First-principles data

1. Li₂BiSbO₆ [#83], at 6 GPa: r²SCAN+rVV10 calculated band gap 0.47 eV
2. In2Si2O7 [C2/m], +2% biaxial strain in the (001) plane, other dimensions held: HSE06@PBE calculated band gap 4.34 eV
3. Sn₂S₃Se [#44], +1.5% biaxial strain in the (001) plane, other dimensions held: HSE06@PBE calculated band gap 1.54 eV
4. InPS4 [I-4], +1% uniaxial strain along [100]: HSE06@PBE calculated band gap 3.33 eV; vs measured: unstrained InPS4 (I-4): band gap = 3.44 eV
5. rhombohedral LaAlO3 [R-3c], +2.4% uniaxial strain along [1-100], other dimensions held: LAK calculated band gap 4.48 eV; vs measured: unstrained LaAlO3 (perovskite, R-3c): band gap = 5.6 eV
6. Ti₃Ag [#221], -2% biaxial strain in the (001) plane: GGA-PBE calculated band gap 0.00 eV
7. BSb, 2D sheet: HSE06@PBE calculated band gap 0.57 eV
8. GaAl₂N₃ [#8], +1.5% biaxial strain in the (010) plane, other dimensions held: HSE06@PBE calculated band gap 4.46 eV; vs measured: GaAl2N3 (alloy, P63mc): band gap = 4.87 eV (film, optical transmittance and reflectance)
9. VSeTe, 2D sheet, on the lattice of MoSeTe: HSEsol calculated band gap 0.51 eV
10. PbMg₃Se₂Te₂ [#8], on the lattice of PbCd3Se2Te2: PW91 calculated band gap 1.67 eV
11. TaSi3C2Ge2 [Pm]: GGA-PBEsol calculated band gap 0.00 eV
12. Pr₃InO [#221]: HSEsol calculated band gap 0.00 eV
13. CoNiGe2 [Pmc21], -0.75% biaxial strain in the (100) plane: GGA-PBE calculated band gap 0.00 eV
14. VSnTe₄ [#10]: rev-vdW-DF2 calculated band gap 0.00 eV
15. cubic HfO2 [Fm-3m]: GW (G0W0@PBEsol) calculated band gap 5.19 eV; vs measured: HfO2 (monoclinic, P21/c): band gap = 5.7 eV
16. 19H-SiC: GGA-PBE calculated band gap 2.21 eV; vs measured: SiC (4H, P63mc): band gap = 3.29 eV
17. WSeTe, sheet: HSE06@PBE calculated band gap 1.89 eV
18. InGaAl₃P₅ [#44], -2.4% biaxial strain in the (010) plane: GGA-PBEsol calculated band gap 0.98 eV
19. OsGe [#198], -0.8% biaxial strain in the (111) plane: GW (G0W0@PBE) (remark: doubtful: the step to a band edge, which was taken from another method's bands, may not hold here) calculated band gap 0.58 eV
20. LuTaO₄ [#4]: HSE06@PBE calculated band gap 5.26 eV
21. simple cubic Bi: rev-vdW-DF2 calculated band gap 0.00 eV; vs measured: Bi (phase not stated): band gap = 0.8 eV (monolayer, planar honeycomb bonded to SiC(0001), topologically nontrivial gap)
22. SnGeSe₂ [#31], -1.5% biaxial strain in the (010) plane: GW (G0W0@PBE) calculated band gap 0.35 eV
23. MgZnO2 [Cm]: GGA-PBEsol calculated band gap 1.87 eV; vs measured: Mg0.5Zn0.5O (alloy): band gap = 4.5 eV (film, metastable solid solution)
24. Co₂GeSi [#26], on the lattice of Pd2GeSi: GGA-PBEsol calculated band gap 0.00 eV
25. zinc-blende InP [F-43m]: HSE06@PBE calculated band gap 1.48 eV; vs measured: band gap = 1.35 eV (300 K)
26. Zn₄S₃Te [#8]: PBE0@PBE calculated band gap 2.60 eV
27. Li₃Ti₂Zn₃ [#99]: LDA calculated band gap 0.00 eV
28. ZrCuSi₂ [#129], -2% biaxial strain in the (001) plane: revPBE calculated band gap 0.00 eV
29. TaO₂F [#123]: RPBE calculated band gap 1.62 eV; vs measured: TaO2F (perovskite-type with empty A site, Pm-3m): band gap = 4.1 eV (powder, diffuse reflectance)
30. HfTe2 [Pa-3]: HSE06 calculated band gap 0.00 eV
31. MnCdTe2 [R3m], at 0.5 GPa: LDA (remark: not the ground state) calculated band gap 0.24 eV; vs measured: MnCdTe2 (alloy, F-43m) at ambient pressure: band gap = 2.1 eV (293 K, optical absorption edge)
32. SnAg₂Ga [#225], at 12 GPa: r²SCAN calculated band gap 0.00 eV